Calculated properties

SnTi4C2P (P-6m2) by DFT-LDA (remark: doubtful: it includes the strain energy of another functional's geometry) → heat of formation -0.97 eV per atom
chromium carbide (Cr23C6) (Fm-3m) by TPSS (remark: doubtful: it includes the strain energy of another functional's geometry) → heat of formation -0.10 eV per atom; vs measured: formation enthalpy = -328.44 kJ/mol (298 K)
sodium lanthanum thallium selenide (NaLa2TlSe4) (P2/m) by r2SCAN meta-GGA → heat of formation -1.84 eV per atom
MoReS4 (Pmmn) by rev-vdW-DF2 → heat of formation -0.74 eV per atom
titanium gallium carbide (Ti6Ga2C) (Fm-3m) by HSE06 hybrid DFT (remark: doubtful: it includes the strain energy of another functional's geometry) → heat of formation -0.52 eV per atom
NaTaO3 (sodium metatantalate) (R3c) by r2SCAN meta-GGA → heat of formation -2.89 eV per atom; vs measured: NaTaO3 (orthorhombic perovskite, Pnma): formation enthalpy = -1378 kJ/mol (powder, 298 K, oxide melt solution calorimetry with thermochemical cycle)
MgRh2 intermetallic (Fd-3m) by MACE-MPA-0 (machine-learned potential) → heat of formation -0.24 eV per atom
In4P3Sb (R3m) by r2SCAN+D3(BJ)+SOC → heat of formation -0.28 eV per atom
Ti5Cu2Ni intermetallic (I4/mmm) by HSE06 hybrid DFT → heat of formation 0.07 eV per atom
IrCo5Ni (I4mm) by r2SCAN meta-GGA (remark: doubtful) → heat of formation 0.03 eV per atom
GeSiCSn (Pmm2) by r2SCAN meta-GGA → heat of formation 0.47 eV per atom
Sb4As2TeSe3 (Cm) by rev-vdW-DF2 → heat of formation -0.13 eV per atom
Zr5TiPd10 intermetallic (I4mm) by HSE06 hybrid DFT (remark: doubtful: it includes the strain energy of another functional's geometry) → heat of formation -0.88 eV per atom
hafnium vanadium sulfide (Hf3V2S10) (C2/m), two-dimensional crystal, 1 monolayer by r2SCAN meta-GGA (remark: doubtful: it includes the strain energy of another functional's geometry) → heat of formation -1.45 eV per atom
V5Pd intermetallic (Cmmm) by HSE06 hybrid DFT (remark: doubtful: it includes the strain energy of another functional's geometry) → heat of formation -0.14 eV per atom
strontium nickel phosphide (SrNi4P2) (Cmmm) by PET-OMat-S (machine-learned potential) → heat of formation -0.60 eV per atom
calcium gold germanide (Ca2AuGe2) (C2/m) by HSE06 hybrid DFT (remark: doubtful: it includes the strain energy of another functional's geometry) → heat of formation -0.69 eV per atom
Au3Cu2 intermetallic (C2/m) by PET-MAD-S 1.6 (machine-learned potential) → heat of formation -0.01 eV per atom
strontium tin oxide (SrSnO2) (Pmmn) by MACE-MPA-0 (machine-learned potential) → heat of formation -2.13 eV per atom
Cr3Rh5 intermetallic (Amm2) by SevenNet-l3i5 (machine-learned potential) → heat of formation -0.14 eV per atom
Pt7Zn2 (P-31m) by SOGGA11 → heat of formation -0.28 eV per atom
VIr2 intermetallic (I41/amd) by vdW-DF2 (remark: doubtful: it includes the strain energy of another functional's geometry) → heat of formation -0.31 eV per atom
NaCeSe2 (R-3m) by r2SCAN meta-GGA → heat of formation -1.98 eV per atom
VWIrRh5 (Amm2) by PET-OMAD-S (machine-learned potential) → heat of formation -0.39 eV per atom